First-principles data

- CrNbS2Se2 (space group P2/m), sheet, 1 layer: rev-vdW-DF2 work function 5.47 eV
- K4AgAuSb2 (space group C2/m), neutral Sb-on-Au antisite, 32-atom cell: PBE mean outward shift of the defect site's first shell of neighbours 0.494 Å, largest shift of a host atom 0.495 Å
- copper diphosphide (CuP2) (space group P21/c), Ag_Cu center, 1-in-8 replacement: PBEsol substitution energy 0.54 eV
- ordered In0.2Ga0.8P0.2Sb0.8 (space group Cm), (010)-oriented surface, 8.6 Å thick layer: PBEsol+D3(BJ) (remark: doubtful: it includes the strain energy of another functional's geometry) surface energy 0.80 J/m²
- wurtzite cadmium telluride (space group P63mc): PBEsol calculated band gap 0.66 eV [experiment: CdTe (P63mc): band gap 1.47 eV (film, UV-Vis absorption)]
- ordered Cd0.5Zn0.5S (space group P3m1), Sb_Zn center (site 1 of 2), 1-in-8 replacement: SevenNet-l3i5 (machine-learned potential) substitution energy 1.90 eV
- ordered W0.5Mo0.5Si2 (space group Cmmm), neutral V_Si center (next to 3 Mo, 5 Si and 2 W), vs. pure elements, 48 atoms/cell: r2SCAN defect formation energy 2.76 eV
- rhombohedral BiAlO3 (space group R3c): PBE volume 11.4 Å³ per atom
- gallium antimonide (GaSb), (110)-oriented surface, 8.8 Å thick layer: PW91 electron affinity 3.87 eV [experiment: electron affinity 4.06 eV (single crystal, (110) face, photoelectric threshold minus gap)]
- SnGeSiN4 (space group P21/m), (010)-oriented surface, 7.8 Å thick layer: r2SCAN+D3(BJ) surface energy 2.19 J/m²
- NaBi, (110) slab, ~12 Å thick ({100} of the parent cubic lattice): PBEsol (remark: doubtful) density of states within about 0.2 eV of the Fermi level 0.638 states/eV per atom
- BiSb (space group R3m): LDA volume 31.6 Å³ per atom
- LaIrP (space group I41md), (110)-oriented surface, 4.4 Å thick layer: r2SCAN (remark: doubtful: it includes the strain energy of another functional's geometry) surface energy 1.13 J/m²
- PtCu (space group R-3m): LDA energy of formation -0.07 eV per atom
- ordered Ba0.5Ca0.5BiS2F, 2D form: r2SCAN calculated band gap 1.15 eV
- HfCoSi (space group F-43m), (110)-oriented surface, 10.2 Å thick layer: rev-vdW-DF2 density of states within about 0.2 eV of the Fermi level 0.899 states/eV per atom, largest spin moment on one atom 0.000 μB
- Mg5Pb (space group P-62m): PBEsol lattice constant a 5.562 Å, lattice constant c 5.242 Å, density 3.887 g/cm³, mean distance to the nearest neighbour 3.186 Å, shortest distance between two atoms 3.170 Å
- ordered Ba0.5Sr0.5F2 (space group P4/mmm): PBEsol highest zone-centre vibration of the computed cell 342.2 cm⁻¹, energy of mixing from BaF2 and SrF2 in the Fm-3m structure 13.41 meV/atom
- Ge5Si9 (space group R3m), Sb_Si center (site 6 of 9), x_Sb = 11.1%: PBE lattice constant a 3.951 Å, lattice constant c 69.91 Å, mean distance from the doped site to its 4 nearest neighbours 2.727 Å, change in volume per atom 4.595 %
- lithium thiogallate (LiGaS2) (space group Pmn21), (100)-oriented surface, 5.7 Å thick layer: HSE06@PBE ionization potential 6.89 eV
- hcp magnesium, Ag_Mg center, 1-in-36 replacement: PBEsol (remark: doubtful: the k-mesh, or the interpolation on it, may be too coarse) lattice constant a 3.168 Å, lattice constant c 5.093 Å
- SnGe2SiO8 (space group Pmmm): PBEsol calculated band gap 1.30 eV
- LiCrPBr (space group P3m1): SevenNet-l3i5 (machine-learned potential) volume 18.7 Å³ per atom
- Pb2Bi2Te5 (space group Cm), (010)-oriented surface, 12.7 Å thick layer: PBE electron affinity 3.56 eV
- Hf4C3N (space group Pm-3m), neutral V_C center, vs. pure elements, 32 atoms/cell: revTPSS (remark: doubtful: it includes the strain energy of another functional's geometry) defect formation energy 1.79 eV
- rock-salt scandium phosphide (space group Fm-3m), neutral H_i center, 32-atom supercell, Sc-rich conditions: PET-OMat-S (machine-learned potential) defect formation energy 0.68 eV
- ordered W0.5Mo0.5 (space group Cmmm), (010)-oriented surface, 4.5 Å thick layer: PET-MAD-S 1.6 (machine-learned potential) surface energy 3.13 J/m²
- H3OF (space group Pnma), 2D form, 2-layer: PBE+D3(BJ) height between the outermost atoms 5.233 Å, mean spacing of the layers 3.232 Å
- SrPbS2O8 (space group Pmc21): MACE-MPA-0 (machine-learned potential) highest zone-centre vibration of the computed cell 1154 cm⁻¹
- TiRuO4 (space group P-421m), neutral V_Ru center, vs. pure elements, 24 atoms/cell: LDA (remark: doubtful: it includes the strain energy of another functional's geometry) defect formation energy 4.79 eV
- ordered Al0.5In0.25Ga0.25Te0.75Se0.25 (space group Immm): r2SCAN mean distance from Al to its 6 nearest neighbours 2.937 Å
- ordered InAs0.8Sb0.2 (space group I-4m2): MACE-MPA-0 (machine-learned potential) energy of formation -0.21 eV per atom